DFT results

HSE06@PBE predicts that WSe3 (space group P4/mbm) (-0.75% biaxial strain in the (001) plane) has a calculated electronic band gap of 0.83 eV.
SCAN gives a nanosheet of GeSb2Te4 (remark: doubtful) an electron affinity (EA) of 4.24 eV.
In the lab, SiO2 (amorphous, fused silica) shows a band gap of 8.9 eV. PBE predicts that SiO2 (space group I41/amd) has a calculated electronic band gap of 5.76 eV.
PBE predicts that CsBaI3 (space group Pm-3m) has a calculated minimum direct band gap of 3.675 eV.
In experiments on unstrained ZrMo2O8 (C2/c), the volume is 13.00 Å³/atom (diffraction). PBE gives beta-ZrMo2O8 (-2% uniaxial strain along [100]) a V/N of 13.5 Å³/atom.
PBEsol predicts that Sr2H2ClBr (space group P4mm) (at 12 GPa) has a unit-cell edge length a of 3.910 angstrom, a cell parameter along the c axis of 6.437 angstrom, a mass per unit volume of 4.939 g cm⁻³, an average nearest-neighbor distance of 2.521 angstrom, a min. H–1NN distance of 2.319 angstrom and a distance from hydrogen to the furthest atom in its first coordination sphere of 2.322 angstrom.
When Co (Fm-3m) is measured, the density is 8.72 g/cm³ (beta, fcc, x-ray) and a = 3.552 Å (α, fcc, phase stable above 400 C). PBEsol gives β-Co a mass per unit volume of 9.380 g cm⁻³, an average nearest-neighbor distance of 2.453 angstrom, a unit-cell edge length a of 3.469 angstrom and a mean bond length between the Co site and its 12 nearest neighbours of 2.453 angstrom.
PET-MAD-S 1.6 (machine-learned potential) predicts that Hf5Ga3 (space group P63/mcm) (+2.4% biaxial strain in the (0001) plane, other dimensions held) has an elastic strain energy of 20.17 meV atom⁻¹ and a mean in-plane normal stress in the tension-positive convention of 6.517 GPa.